Computed values

GaAlO3 (No. 155), +1.5% (0001) biaxial strain by GGA-PBEsol → lattice constant a 4.967 Å, lattice constant c 13.11 Å, density 5.148 g/cm³, mean distance to the nearest neighbour 1.913 Å, shortest distance from Al to its first shell of neighbours 1.889 Å, longest distance from Al to its first shell of neighbours 1.993 Å
NbSi4C5 (No. 119), uniaxial [001] strain of -0.5% by GGA-PBE → volume 11.2 Å³ per atom
lead(II) metavanadate (No. 12), biaxially strained by +1.5% in the (001) plane, cell otherwise fixed by HSE → calculated smallest direct gap 3.382 eV; vs experiment: unstrained PbV2O6 (Pnma): band gap 2.6 eV
Sr2MnCoO6 (No. 123) by GGA-PBEsol → magnetic moment 0.52 μB per atom
ZrVAl6 (No. 123) by MACE-MPA-0 (machine-learned potential) (remark: without LO-TO splitting) → highest zone-center phonon 344 cm⁻¹
Ba2RuNbO6 (No. 225) by SCAN (remark: doubtful: it includes the strain energy of another functional's geometry) → formation energy -2.78 eV per atom
YScTa2O8 (P2), +1.5% uniaxial strain along [100] by MACE-MPA-0 (machine-learned potential) → volume 12.6 Å³ per atom
Cd4MnO5 (No. 12) by PBE+U → largest spin moment on one atom 4.610 μB
AuAlNCl (R3m) by r2SCAN+D4 → density of states within about 0.2 eV of the Fermi level 0.487 states/eV per atom, mean Fermi velocity 2.095 10⁵ m/s
lead monoselenide, 2D slab, +1.2% equibiaxial in-plane strain by MACE-MPA-0 (machine-learned potential) → energy relative to the unstrained cell 2.938 meV/atom, mean in-plane stress, positive in tension 0.779 N/m
elemental antimony (No. 194) by PBE+D3(BJ) → density of states within about 0.4 eV of the Fermi level 0.650 states/eV per atom
Ge2Cd2SeTe3 (No. 47) by GGA-PBEsol (remark: doubtful) → density of states within about 0.2 eV of the Fermi level 0.196 states/eV per atom